compound & space group & case & method & remark & result & experimental value \\
\hline
Y$_{2}$LaInO & #123 & - & mBEEF & - & DOS within ~0.2 eV of E$_{F}$ 0.652 states/eV per atom & - \\
MoPtNi2 & I-4m2 & - & SevenNet-0 (machine-learned potential) & doubtful: it relaxed to a cell whose proportions differ from the given one's by over 8% & C$_{44}$ 70.64 GPa; ν (Hill average) 0.409; longitudinal acoustic velocity (polycrystalline average) 4.542 km/s; transverse acoustic velocity v$_{T}$ in polycrystalline form 1.780 km/s; θ$_{D}$ from the mean sound velocity 254.6 K & - \\
GaBP$_{2}$ & #160 & +2% biaxial strain in the (0001) plane & evGW@r2SCAN & - & theoretical minimum direct band gap 2.061 eV & - \\
FrNa$_{2}$AsS$_{4}$ & #121 & +0.75% biaxial strain in the (100) plane & DFT (r2SCAN) & - & ε$_{s}$ 6.8 & - \\
LaIrAl$_{6}$ & #123 & - & DFT (PBEsol) & - & formation energy per atom -0.52 eV per atom & - \\
CsSnBr3 & I4/mcm & - & hybrid DFT (HSE06) & - & volume per atom 39.8 Å^3/atom & - \\
CdBe$_{4}$S$_{2}$Se$_{3}$ & #44 & -1.5% uniaxial strain along [010] & SCAN+rVV10 & - & strain-induced change in total energy 1.653 meV/atom; tension-positive uniaxial stress -1.948 GPa & - \\
Ir$_{2}$NiAg$_{2}$ & #166 & - & DFT (r2SCAN) & - & lowest optical phonon frequency at Γ (imaginary shown as negative) 49.24 cm⁻¹ & - \\
Ti2Rh & I4/mmm & -2.4% biaxial strain in the (001) plane & PET-OMAD-S (machine-learned potential) & - & lowest optical phonon frequency at Γ (imaginary shown as negative) 186.3 cm⁻¹ & - \\
NaBa4CuC2O10 & I-42m & - & hybrid DFT (HSE06) & - & theoretical band gap 2.75 eV & - \\
CdIr$_{2}$Sn$_{2}$ & #164 & - & hybrid DFT (HSE06) & - & bulk modulus B$_{0}$ 151 GPa & - \\
YNbN$_{2}$ & #194 & - & HISS & - & bulk modulus B$_{0}$ 269 GPa & - \\
WZ indium(III) phosphide & - & -2.4% biaxial strain in the (11-20) plane, other dimensions held & hybrid DFT (HSE06) & - & theoretical band gap 1.73 eV & InP (P63mc): band gap = 1.42 eV (nanostructure, 300 K, photoluminescence) \\
Tl$_{3}$In$_{2}$Cl$_{2}$Br$_{3}$ & #8 & +2.4% biaxial strain in the (001) plane & DFT (r2SCAN) & without LO-TO splitting & maximum zone-center phonon frequency (no LO-TO splitting) 121 cm⁻¹ & - \\
MgCdHg$_{3}$S$_{5}$ & #160 & -1.5% biaxial strain in the (10-10) plane & PET-MAD-S 1.6 (machine-learned potential) & - & volume per atom 25.0 Å^3/atom & - \\
Si$_{5}$C$_{4}$Ge & #119 & - & MS-B86bl & - & DOS within ~0.2 eV of E$_{F}$ 0.137 states/eV per atom & - \\
BaSrAl$_{2}$Ga$_{2}$O$_{8}$ & #147 & +0.5% biaxial strain in the (0001) plane & DFT (r2SCAN) & - & ε$_{s}$ 14.7 & - \\
corundum-type V2O3 & R-3c & - & DFT (r2SCAN) & - & DOS within ~0.2 eV of E$_{F}$ 0.504 states/eV per atom; spin polarisation of the electronic states near the Fermi level 100 %; max. atomic spin moment m$_{s}$ 1.660 μB & ordered moment = 1.2 μB (for V) \\
B$_{5}$N$_{3}$PAs & #44 & +3% biaxial strain in the (100) plane & DFT (r2SCAN) & - & lowest optical phonon frequency at Γ (imaginary shown as negative) 161.0 cm⁻¹ & - \\
Ti2TaPd & P4/mmm & - & MACE-MPA-0 (machine-learned potential) & - & volume per atom 16.6 Å^3/atom & - \\
LiHfIrSi & F-43m & - & DFT (r2SCAN) & - & formation energy per atom -0.91 eV per atom & - \\
Rb$_{4}$PdPtSe$_{4}$ & #12 & - & DFT (PBEsol) & doubtful & ε$_{s}$ 9.9 & - \\
Zr$_{2}$CrN & #164 & - & DFT (PBEsol) & - & bulk modulus B$_{0}$ 129 GPa & - \\
SrAl$_{2}$S$_{4}$ (strontium thioaluminate) & #97 & +1.6% biaxial strain in the (110) plane, other dimensions held & DFT (LDA) & - & strain-induced change in total energy 3.978 meV/atom; ⟨σ$_{∥}$⟩ (tension positive) 1.851 GPa & - \\